We ran r2SCAN on HfMoMn4 in F-43m and found that its maximum spin moment within an atomic sphere is 3.11 μ_B and its relative energy of the lowest-lying non-altermagnetic spin structure (lowest altermagnet taken as zero) is -53 meV per magnetic atom. When MgAlCrS4 in Imma is calculated with r2SCAN, the maximum spin moment within an atomic sphere is 2.78 μ_B and the relative energy of the lowest-lying non-altermagnetic spin structure (lowest altermagnet taken as zero) is -30 meV per magnetic atom. When Y2NiTiO6 in R3 is calculated with r2SCAN+U, the maximum spin moment within an atomic sphere is 1.69 μ_B. We ran r2SCAN on BaCa14La in P4/mmm and found that its maximum spin moment within an atomic sphere is 0.83 μ_B. We ran r2SCAN+U on FeH2P2O7 in C2/c and found that its maximum spin moment within an atomic sphere is 3.43 μ_B and its relative energy of the lowest-lying non-altermagnetic spin structure (lowest altermagnet taken as zero) is -0.3 meV per magnetic atom. We ran r2SCAN on Zr5Fe4Pd in P4/mmm and found that its maximum spin moment within an atomic sphere is 2.05 μ_B. We ran r2SCAN on LaFe3Al2 in P6/mmm and found that its maximum spin moment within an atomic sphere is 2.65 μ_B. We ran r2SCAN+U on CuCr2O6 in P-1 and found that its maximum spin moment within an atomic sphere is 0.81 μ_B. When wurtz-stannite Cu2FeSiS4 is calculated with r2SCAN, the maximum spin moment within an atomic sphere is 3.21 μ_B and the relative energy of the lowest-lying non-altermagnetic spin structure (lowest altermagnet taken as zero) is -7.3 meV per magnetic atom. Experiment gives it an ordered moment of 2.9 μB (for Fe, give or take 0.1, at 2 K, by neutron diffraction, on a powder). We ran r2SCAN on Mn2CuSnGe in Pmma and found that its maximum spin moment within an atomic sphere is 3.27 μ_B and its relative energy of the lowest-lying non-altermagnetic spin structure (lowest altermagnet taken as zero) is -88 meV per magnetic atom. When CrCo6Al5 in Cmmm is calculated with r2SCAN, the maximum spin moment within an atomic sphere is 2.02 μ_B. We ran r2SCAN on Y2MgCo2 in Immm and found that its maximum spin moment within an atomic sphere is 1.29 μ_B. We ran r2SCAN on BaSr9Ca4 in P63/mmc and found that its maximum spin moment within an atomic sphere is 0.59 μ_B. We ran r2SCAN on Fe2IrPt in P4/mmm and found that its maximum spin moment within an atomic sphere is 3.27 μ_B. In experiments on FePt0.5Ir0.5 (alloy), the ordered moment is 3 μB (powder, for Fe, neutron diffraction). When GdRu2Al10 in Cmcm is calculated with r2SCAN, the maximum spin moment within an atomic sphere is 7.14 μ_B. When PdVS2 in R-3m is calculated with r2SCAN, the maximum spin moment within an atomic sphere is 0.91 μ_B.